- (100) YTaN2O surface (Pnma), t_film = 8.5 Å: HISS+SOC computed minimum vertical band gap 3.222 eV [lab value: bulk YTaN2O (alloy, Pnma): band gap 2.1 eV (diffuse reflectance)]
- Cs4TeHI (I4mm): HSE computed minimum vertical band gap 2.954 eV
- (001) NaScGe2O6 surface (C2/c), t_film = 8.0 Å: r²SCAN+D3(BJ)-ATM computed minimum vertical band gap 2.392 eV
- CsBeBr3 (Cmc2_1): N12-SX computed minimum vertical band gap 5.907 eV
- CsRbOsO4 (I-4): HSE computed minimum vertical band gap 2.821 eV
- Na4InBr5, film, in (100) orientation,, thickness ≈ 14 Å, indexed as {310} in the underlying cubic cell, K substituted for the outermost Na: HISS computed minimum vertical band gap 3.105 eV
- RhNbO4, film, in (001) orientation,, ca. 13 Å thick, in the ordered crystal's own setting, outermost O sites occupied by S: HISS+SOC computed minimum vertical band gap 1.702 eV
- MgSeO3 (Pnma), (100) surface, 5.9 Å film: TASK computed minimum vertical band gap 4.724 eV
- (100) AcZnPO surface (P4/nmm), t_film = 6.1 Å: mBEEF computed minimum vertical band gap 1.272 eV
- (100) CsRbPdS2 surface (Imm2), t_film = 11.0 Å: HSE03 computed minimum vertical band gap 1.120 eV
- (010) lead titanium oxide surface (C2/m), t_film = 7.6 Å: HSE computed minimum vertical band gap 3.745 eV
- CdAlSbS (R3m), (11-20) surface, 6.4 Å film: HSE computed minimum vertical band gap 1.769 eV
- In4P3As, film, in (11-20) orientation,, slab thickness ca. 10 Å, Miller indices {110} referred to the underlying cubic lattice: HSE computed minimum vertical band gap 1.737 eV
- Cd3S2Te (Imm2), (010) surface, 19.3 Å film: DFT-LDA computed minimum vertical band gap 0.594 eV
- (11-20) CsMgTlCl6 surface (P312), t_film = 13.3 Å: DFT-LDA computed minimum vertical band gap 1.700 eV
- (010) K2BaCd2Te4 surface (C2/m), t_film = 4.6 Å: HISS computed minimum vertical band gap 2.843 eV
- Al2Si2O7 (P2_1/c): N12-SX computed minimum vertical band gap 7.624 eV
- (100) In2Ga3P4As surface (Imm2), t_film = 6.0 Å: HSE computed minimum vertical band gap 1.415 eV
- SnZnTe2 (P6_3mc), atomically thin sheet, 2-layer-thick film: HISS computed minimum vertical band gap 1.141 eV
- (110) SrPtO3 surface (Cmcm), t_film = 9.2 Å: HISS+SOC computed minimum vertical band gap 2.608 eV
- (11-20) CdInSbS surface (R3m), t_film = 8.8 Å: HSE computed minimum vertical band gap 1.828 eV
- (110) BaGaTaO5 surface (C2/c), t_film = 10.7 Å: HSE computed minimum vertical band gap 5.307 eV
- Ga2SeS (R3m), atomically thin sheet, 2-layer-thick film: HSE06@PBE computed minimum vertical band gap 2.655 eV
- BiAlO3, film, in (100) orientation,, ca. 8 Å thick, in the ordered crystal's own setting, outermost Bi sites occupied by Y: HSEsol computed minimum vertical band gap 3.938 eV
- Ga2SeTe2 (Cc): DFT-LDA computed minimum vertical band gap 1.034 eV [lab value: Ga2SeTe2 (defect zincblende with ordered vacancy planes, F-43m): band gap 1.22 eV (optical transmission and reflectance)]
- Al2CO (I-42d), (110) surface, 4.7 Å film: HSEsol computed minimum vertical band gap 1.664 eV
- CaTiF6, (001) film, about 8 Å thick, with H for the outermost F: HSE12s computed minimum vertical band gap 4.872 eV
- (11-20) InAl3PAs3 surface (P3m1), t_film = 8.1 Å: HSE computed minimum vertical band gap 2.339 eV
- (010) fergusonite lutetium orthoniobate surface, t_film = 16.2 Å: HISS+SOC computed minimum vertical band gap 5.783 eV
- In2Al2PSb3 (Cm), (010) surface, 4.4 Å film: HSE computed minimum vertical band gap 2.225 eV
- Sr3AsBi (Pmmn): HSE computed minimum vertical band gap 1.199 eV
- (100) Be2SnSiP4 surface (I-4), t_film = 13.1 Å: r²SCAN (remark: doubtful: the gap is so narrow that the bands may be crossed or inverted) computed minimum vertical band gap 0.301 eV